Formula; Space group; Case; Theory; Remark; V/N [Å³ per atom]; experiment
CuPt-ordered GaAlAs2; R3m; -; DFT-LDA; -; 22.3; -
ordered MoSe1.75Te0.25; Pm; +1.5% (001) biaxial strain; GFN1-xTB (tight binding); doubtful: it relaxed to a cell whose proportions differ from the given one's by over 8%; 20.7; -
Ni2PCl; P4mm; -; DFT-LDA; -; 15.0; -
GaB5N3P3; P3m1; -; rev-vdW-DF2; -; 9.9; -
defect chalcopyrite ZnGa2Se4; -; -; PBE+D3(BJ); -; 23.7; -
Ca5Ga2As6; Pbam; -1.2% biaxial strain in the (100) plane; PET-OMAD-S (machine-learned potential); -; 22.8; unstrained Ca5Ga2As6 (Pbam): volume = 23.90 Å³/atom (diffraction)
Fe3Pt2Ni3; P4mm; under uniaxial strain of -3% in the [110] direction; EAM (force field); -; 11.6; -
TaNiAl2; I-4m2; +3% uniaxial strain along [110]; DFT (PBE); -; 15.0; -
Fe2Ni5; C2/m; +3% (001) biaxial strain; DFT (PBEsol); -; 10.9; -
PbZnS2; P3m1; -; PET-MAD-S 1.6 (machine-learned potential); -; 26.3; -
TaVN2; P-6m2; -1.2% (10-10) biaxial strain; DFT (PBE); -; 9.7; -
Hf2WNb2N5; Immm; -; DFT (PBE); -; 11.0; -
Si4C; C2/m; -; PET-OMAD-S (machine-learned potential); -; 16.1; -
Zr2Ti2NbN5; Immm; +3% (100) biaxial strain; vdW-DF-cx; -; 11.2; -
β-brass (CuZn); Pm-3m; -; DFT (PBE); -; 13.0; volume = 12.77 Å³/atom (diffraction)
GeAs2STe3; Imm2; under 3 GPa pressure; PET-OMat-S (machine-learned potential); -; 25.9; -